First-principles data

Formula; Space group; System; Functional; Volume per atom [Å^3/atom]; measured
HfCuZn6; P4/mmm; -; DFT-PBEsol; 14.3; -
intermetallic Au5ZnAl2; Cmmm; -; DFT-r2SCAN; 16.3; -
CoPdNi4; Cmmm; -; PET-OMat-S (machine-learned potential); 11.6; -
Sn2Mn2S3Te; Pm; -; DFT-HSE06; 27.3; -
calcium barium selenide (CaBaSe2); R-3m; -; DFT-r2SCAN; 31.2; -
CdSiPAs; I212121; -; MACE-MPA-0 (machine-learned potential); 23.2; -
PtAu2Cu9; P-3m1; -; MACE-MPA-0 (machine-learned potential); 13.4; -
TiV2C2; R-3m; -; r²SCAN+rVV10+SOC; 10.5; -
RhCuAl4; P3m1; -; MS-B86bl; 14.9; -
intermetallic TaNbMn; Imma; -; DFT-PBEsol; 15.5; -
LuFClI; R3m; -; HSE06+D3(BJ); 22.9; -
intermetallic Y4RuNi; I422; -; HSE03; 24.2; -
MgScGa; P63/mmc; -; N12; 18.6; -
Sb2O5; C2/c; -; DFT (LDA); 11.6; volume 11.37 Å³/atom (diffraction)
B20 manganese monogermanide; -; -; DFT-PBEsol; 12.8; -
manganese platinum germanide (Mn2PtGe); P4/mmm; -; DFT-PBEsol; 13.1; -
cobalt aluminum germanide (CoAlGe); P4/nmm; (110) plane strained biaxially by +2%; DFT-PBEsol; 14.2; -
BaLaNb2O6; P4/mmm; -; optPBE-vdW; 13.8; -
CsCl-type PtAl; -; -; EAM (force field); 15.4; -
Ga2AlN3; Imm2; +2% biaxial strain in the (001) plane; DFT-r2SCAN; 11.3; -
magnesium cadmium telluride (MgCd3Te4); P-43m; -; PET-OMAD-S (machine-learned potential); 34.0; -
La4N2Se3; C2/c; -; r²SCAN+SOC; 25.6; -
Al4SnSb; P4/mmm; -; DFT-HSE06; 23.0; -
ZnCdAl2Cl8; P1; -; r²SCAN+D3(BJ); 26.2; -